Sr<sub>2</sub>YScNi<sub>4</sub>Zn<sub>2</sub> [C222] | AM05 | density of states within about 0.2 eV of the Fermi energy 0.640 states/eV per atom
WNi4 [I4/m] | HSE06 | density of states within about 0.2 eV of the Fermi energy 0.512 states/eV per atom
ScPtZn [I4mm] | HISS | density of states within about 0.2 eV of the Fermi energy 0.215 states/eV per atom | mean Fermi speed 7.597 10⁵ m/s
Ti3RhZn2 [P4mm] | GGA-PBEsol | density of states within about 0.2 eV of the Fermi energy 0.693 states/eV per atom | Hill-averaged shear modulus G<sub>H</sub> 55.84 GPa | VRH Young's modulus 148.2 GPa | C11 176.2 GPa | C12 135.4 GPa | C13 125.5 GPa
yttrium disilicide (YSi<sub>2</sub>) [C2/m] | HSE06 | density of states within about 0.2 eV of the Fermi energy 0.280 states/eV per atom
Ti3MoCN3 [R3m] | HSE06 | density of states within about 0.2 eV of the Fermi energy 0.294 states/eV per atom
A15 Ti<sub>3</sub>Pt, +1% biaxial strain in the (111) plane | HSE06 | density of states within about 0.2 eV of the Fermi energy 0.851 states/eV per atom | strain-induced change in total energy 1.687 meV per atom | mean in-plane stress (negative in compression) 1.628 GPa
MoCuAl [Fmmm], on the lattice of RuCuAl | r2SCAN+rVV10 | density of states within about 0.2 eV of the Fermi energy 0.438 states/eV per atom
TaWIr6 [P-6m2] | LDA | density of states within about 0.2 eV of the Fermi energy 0.428 states/eV per atom
HfZr<sub>3</sub>CN<sub>3</sub> [P3m1] | GGA-PBEsol | density of states within about 0.2 eV of the Fermi energy 0.265 states/eV per atom | Hill-averaged shear modulus G<sub>H</sub> 159.4 GPa | VRH Young's modulus 395.8 GPa | C11 493.3 GPa | C12 152.2 GPa | C13 113.7 GPa
CaScZn<sub>4</sub> [Pmmm], -1% biaxial strain in the (001) plane | GGA-PBEsol | density of states within about 0.2 eV of the Fermi energy 0.567 states/eV per atom | strain-induced change in total energy 1.534 meV per atom | mean in-plane stress (negative in compression) -1.347 GPa
Ba2Cd2Au4ZnHg [C222] | OFR2 (remark: doubtful) | density of states within about 0.2 eV of the Fermi energy 0.475 states/eV per atom
MoPt2-type VPt<sub>2</sub>, -2.25% biaxial strain in the (010) plane, other dimensions held | r²SCAN | density of states within about 0.2 eV of the Fermi energy 0.598 states/eV per atom | mean Fermi speed 5.330 10⁵ m/s | strain-induced change in total energy 28.47 meV per atom | mean in-plane stress (negative in compression) -14.96 GPa
LuHfZr<sub>2</sub> [Cmmm], on the lattice of ScHfZr2 | OFR2 | density of states within about 0.2 eV of the Fermi energy 1.336 states/eV per atom | mean Fermi speed 4.007 10⁵ m/s
omega-iron | r²SCAN | density of states within about 0.2 eV of the Fermi energy 0.657 states/eV per atom | mean Fermi speed 4.564 10⁵ m/s | spin polarization near the Fermi level -60.03 % | largest single-site spin moment (m<sub>max</sub>) 2.970 μ_B [experiment: Fe (γ (fcc)): ordered moment = 0.7 μB (for Fe, precipitates in fcc copper, 1.5-4.6 K, neutron diffraction)]
Sc<sub>2</sub>AsSe [R-3m] | GGA-PBEsol | density of states within about 0.2 eV of the Fermi energy 0.406 states/eV per atom | mean Fermi speed 5.831 10⁵ m/s | Hill-averaged shear modulus G<sub>H</sub> 56.95 GPa | VRH Young's modulus 141.0 GPa | C11 163.2 GPa | C12 46.40 GPa
CaF2-type nickel disilicide, +2% uniaxial strain along [110] | LDA | density of states within about 0.2 eV of the Fermi energy 0.296 states/eV per atom | mean Fermi speed 6.700 10⁵ m/s
BaPdGaSi<sub>2</sub> [I4mm] | mBEEF | density of states within about 0.2 eV of the Fermi energy 0.308 states/eV per atom
Pd<sub>4</sub>AgGaP [P4/mmm], on the lattice of Pd4CuGaP | GGA-PBEsol | density of states within about 0.2 eV of the Fermi energy 0.437 states/eV per atom
La6LuScO2 [Fm-3m], +0.5% biaxial strain in the (001) plane | r²SCAN | density of states within about 0.2 eV of the Fermi energy 0.835 states/eV per atom | strain-induced change in total energy 0.389 meV per atom | mean in-plane stress (negative in compression) 0.456 GPa
BaRh2GaAs [I4mm], +1% biaxial strain in the (100) plane, other dimensions held | LAK | density of states within about 0.2 eV of the Fermi energy 0.261 states/eV per atom
TiW<sub>3</sub>CN<sub>3</sub> [P-6m2] | SCAN | density of states within about 0.2 eV of the Fermi energy 0.245 states/eV per atom
MgMn<sub>3</sub>Se<sub>3</sub>Te [P3m1] | GGA-PBEsol (remark: not the ground state) | density of states within about 0.2 eV of the Fermi energy 0.487 states/eV per atom | spin polarization near the Fermi level -81.54 % | largest single-site spin moment (m<sub>max</sub>) 4.374 μ_B
CoPt<sub>3</sub> [C2/m] | r²SCAN | density of states within about 0.2 eV of the Fermi energy 0.936 states/eV per atom | mean Fermi speed 3.831 10⁵ m/s | spin polarization near the Fermi level -35.97 % | largest single-site spin moment (m<sub>max</sub>) 2.235 μ_B [experiment: CoPt3 (Pm-3m): ordered moment = 1.64 μB (for Co, polarized neutron diffraction)]